1. intermetallic Sc2Au2CuAg in I4/mmm: r2SCAN lowest optical phonon at the zone centre (negative if imaginary) 44.65 cm⁻¹
2. intermetallic VMo3 in Fm-3m: HSE06 density of states within about 0.2 eV of the Fermi level 0.414 states/eV per atom, mean Fermi velocity 8.236 10⁵ m/s
3. magnesium lead sulfide (MgPb3S4) in P3m1: HSE06 calculated smallest direct gap 2.146 eV
4. intermetallic BaAuZn2 in R3m: HISS volume 26.0 Å³/atom
5. zinc hafnium arsenide (ZnHfAs2) in R-3m: r2SCAN volume 19.7 Å³/atom
6. lanthanum tungsten nitride (LaWN3) in P21/m: DD-RSH-CAM calculated band gap 2.96 eV; vs expt.: LaWN3 (R3c): band gap = 1.2 eV (powder)
7. BiSbSTe2 in Cm, -1% strain applied along the [010] axis: rVV10 lowest optical phonon at the zone centre (negative if imaginary) 23.73 cm⁻¹
8. calcium cadmium zinc selenide (Ca2CdZn3Se6) in P3m1: r2SCAN mean electronic relative permittivity 5.417, long-wavelength refractive index (mean over directions) 2.327
9. calcium platinum selenide (Ca2PtSe) in P4/mmm, constrained to the Ba2PtSe lattice: TASK calculated band gap 1.73 eV
10. intermetallic LaNiCuGa in R3m, -3% strain applied along the [1-100] axis: r²SCAN+rVV10 volume 18.5 Å³/atom
11. CsRbTeF6 in P3, biaxial ε∥ = +0.5%, (0001) plane: SevenNet-l3i5 (machine-learned potential) energy relative to the unstrained cell 0.113 meV/atom, mean in-plane stress, positive in tension 0.180 GPa
12. Cd6HgSe3Te4 in R3m: Stillinger-Weber (force field) (remark: without LO-TO splitting) top optical phonon 243 cm-1
13. intermetallic BaPdInGa in R3m: PBEsol lowest optical phonon at the zone centre (negative if imaginary) 73.70 cm⁻¹
14. antiperovskite Ca3SnO in Pm-3m, -4.5% uniaxial strain along [111]: PBEsol volume 21.2 Å³/atom; vs expt.: unstrained Ca3SnO (Pm-3m): volume = 22.59 Å³/atom (diffraction)
15. calcium copper silicide (Ca2Cu3Si) in R-3m: HISS volume 17.7 Å³/atom
16. RbKCaSnO4 in P2/m, -1.5% biaxial strain in the (001) plane: PET-OMat-S (machine-learned potential) volume 15.6 Å³/atom
17. Ga2At3 in I41/amd: LDA lowest optical phonon at the zone centre (negative if imaginary) -36.95 cm⁻¹
18. Pb7S5SeTe in R3m: PBE0 calculated band gap 1.40 eV
19. intermetallic NiPt5Fe2 in I4/mmm, biaxial ε∥ = -3.6%, (001) plane: r²SCAN+rVV10 density of states within about 0.2 eV of the Fermi level 0.682 states/eV per atom, spin polarisation near the Fermi level -41.28 %, largest spin moment on one atom 3.467 μB, energy relative to the unstrained cell 42.07 meV/atom, mean in-plane stress, positive in tension -14.38 GPa
20. intermetallic Pt5Ga in P-62m: r2SCAN energy of formation -0.22 eV/atom
21. Zn3S2Se in P3m1: PBE0@PBE calculated band gap 3.42 eV
22. intermetallic Ag4In in C2/m: HSE06 (remark: doubtful: it includes the strain energy of another functional's geometry) energy of formation -0.06 eV/atom
23. hafnium indium nitride (Hf2InN) in R-3m: rev-vdW-DF2 lowest optical phonon at the zone centre (negative if imaginary) 82.44 cm⁻¹
24. barium hafnium oxide (Ba3Hf2O7) in I4/mmm: revTPSS (remark: doubtful: it includes the strain energy of another functional's geometry) energy of formation -3.32 eV/atom
25. Ge3TeSe8 in R-3m, constrained to the Sn3TeSe8 lattice: rVV10 density of states within about 0.4 eV of the Fermi level 0.590 states/eV per atom
26. intermetallic Rh2Co4AlGa5 in I4/mmm: r2SCAN volume 12.3 Å³/atom
27. intermetallic WNi4 in I4/m, +1% strain applied along the [100] axis: PBEsol (remark: without LO-TO splitting) top optical phonon 271 cm-1
28. O in P42/mnm: rMGGAC calculated band gap 2.45 eV
29. HfSi5C6 in R3, biaxial ε∥ = -3%, (0001) plane: rMS-RPBEl energy relative to the unstrained cell 32.25 meV/atom, mean in-plane stress, positive in tension -15.56 GPa
30. YAu5 in P4/mmm: r2SCAN resistivity times mean free path, ρλ (along c) 12.57 10⁻¹⁶ Ω m²
31. intermetallic Mo4W5 in P-3m1, [1-100]–[0001] shear strain: +3%: PBEsol density of states within about 0.2 eV of the Fermi level 0.518 states/eV per atom, energy relative to the unstrained cell 6.909 meV/atom, shear stress 4.760 GPa
32. Ta2HfSi6 in C222: HSE06 (remark: doubtful: it includes the strain energy of another functional's geometry) energy of formation -0.54 eV/atom